lithium zirconium sulfide Li2ZrS3 (C2/c) by HSE => computed band gap 1.99 eV
copper zinc gallium sulfide Cu2ZnGa2S5 (C222_1) by r²SCAN => computed band gap 1.37 eV
chalcopyrite lithium gallium ditelluride (I-42d), start: r²SCAN by GW (G0W0 from r2SCAN) => computed band gap 2.95 eV [lab value: band gap 2.41 eV]
Sb(AsF6)F2 (P1) by r2SCAN+D3 => computed band gap 5.10 eV
Rb2SnI6 (P21/c) by r2SCAN+rVV10 => computed band gap 0.92 eV
cesium thallium fluoride CsTl3F4 (Pmc2_1) by G0W0 with spin-orbit coupling => computed band gap 5.07 eV
anhydrous beryllium sulfate (BeSO4) (C222_1) by GGA-PBE => computed band gap 6.52 eV
monoclinic LiVO3 (C2/c) by DD-r2SCANH => computed band gap 5.90 eV [lab value: band gap 3.1 eV (powder, 295 K, diffuse reflectance)]
Sn3Br2Cl4 (Amm2) by optB86b-vdW => computed band gap 2.54 eV
zirconium titanium arsenide ZrTiAs (P-62m) by GGA-PBEsol => computed band gap 0.00 eV
silver tetrachloroaurate (AgAuCl4) (P2_1/c) by rev-vdW-DF2 => computed band gap 0.46 eV
calcium copper manganese oxide CaCu3Mn4O12 (Im-3) by PBE+U => computed band gap 0.00 eV
cerium zirconium oxide CeZr2O6 (P4_2/nmc) by HSE => computed band gap 3.94 eV
CsNa2Pb2Cl7 (I4/mmm) by GGA-PBEsol => computed band gap 2.13 eV
strontium gold sulfide SrAu2S2 (I4_1/amd) by DD-r2SCANH with spin-orbit coupling => computed band gap 2.54 eV
Ag2RuTaO6 (R-3) by HSE => computed band gap 0.88 eV
cesium copper gold sulfide Cs2CuAuS2 (C2/m) by HSE => computed band gap 2.63 eV
Ta3Te2Cl5 (P-1) by HSE => computed band gap 0.38 eV
LuMg2InTe5 (P3m1) by r2SCAN+rVV10 => computed band gap 0.34 eV
Na-Lu-Sn compound NaLuSn (Pnma) by HSE => computed band gap 0.91 eV
samarium copper oxide SmCu2O4 (I4_1/a), non-spin-polarized by GGA-PBE (remark: 4f levels left out) => computed band gap 0.00 eV
trisodium antimonate (Na3SbO4) (P2/c) by HSE => computed band gap 4.15 eV
Cd5(BO3)3Cl (Cm) by HSE => computed band gap 3.52 eV
Lu2HfO4S (Cmc2_1) by HSE => computed band gap 4.70 eV